When YNi3Ag2 (space group P6/mmm, hexagonal) is calculated with HSE (remark: without LO-TO splitting), the ω_max(Γ) is 266 cm⁻¹. When V2MoCr (space group Fm-3m, cubic) (+0.75% uniaxial strain along [110]) is calculated with MACE-MPA-0 (machine-learned potential) (remark: without LO-TO splitting), the ω_max(Γ) is 263 cm⁻¹. When CaAgSeCl (space group R-3m, rhombohedral) (-1.5% biaxial strain in the (0001) plane) is calculated with rVV10 (remark: without LO-TO splitting), the ω_max(Γ) is 251 cm⁻¹. We ran GGA-PBEsol on HfTi2Pt4As4 (space group I-42m, tetragonal) (remark: without LO-TO splitting) and found that its ω_max(Γ) is 293 cm⁻¹. We ran PET-MAD-S 1.6+D3(BJ) (machine-learned potential) on ZnMoN2 (space group P6_3/mmc, hexagonal) (-1.5% biaxial strain in the (10-10) plane) (remark: without LO-TO splitting) and found that its ω_max(Γ) is 771 cm⁻¹. When Mg2CuAl (space group Amm2, orthorhombic) is calculated with HSE (remark: without LO-TO splitting), the ω_max(Γ) is 326 cm⁻¹. When ZrN (space group P-62m) is calculated with GGA-PBEsol (remark: without LO-TO splitting), the ω_max(Γ) is 676 cm⁻¹. Experiment gives InAs (P63mc) a highest zone-centre phonon of 217.2 cm⁻¹ (nanostructure, 78 K, Raman scattering). When wurtzite InAs (space group P63mc) (+1.6% uniaxial strain along [0001], other dimensions held) is calculated with GFN1-xTB (tight binding) (remark: without LO-TO splitting), the ω_max(Γ) is 226 cm⁻¹. When ordered In0.25Al0.75N (space group R3m, rhombohedral) is calculated with GGA-PBEsol (remark: without LO-TO splitting), the ω_max(Γ) is 819 cm⁻¹. We ran HSE on MgSnZn2Te4 (space group C2/m, monoclinic) (remark: without LO-TO splitting) and found that its ω_max(Γ) is 204 cm⁻¹. We ran r²SCAN+rVV10 on TlSrFCl2 (space group P2_1/m, monoclinic) (remark: without LO-TO splitting) and found that its ω_max(Γ) is 337 cm⁻¹. When CsBaCO3F (space group P-6m2) is calculated with GGA-PBEsol (remark: without LO-TO splitting), the ω_max(Γ) is 1404 cm⁻¹. We ran GGA-PBEsol on YCuSn (space group P6_3mc, hexagonal) (on the lattice of YAuSn) (remark: without LO-TO splitting) and found that its ω_max(Γ) is 176 cm⁻¹. We ran GGA-PBEsol on TiNbO4 (space group I-4m2, tetragonal) (+2% uniaxial strain along [001], other dimensions held) (remark: without LO-TO splitting) and found that its ω_max(Γ) is 595 cm⁻¹. We ran SevenNet-0 (machine-learned potential) on Zr4RuRh (space group P4/mmm) (remark: without LO-TO splitting) and found that its ω_max(Γ) is 167 cm⁻¹. We ran PET-MAD-S 1.6 (machine-learned potential) on LaAgTe (space group P4/nmm, tetragonal) (+1.5% uniaxial strain along [100]) (remark: without LO-TO splitting) and found that its ω_max(Γ) is 133 cm⁻¹.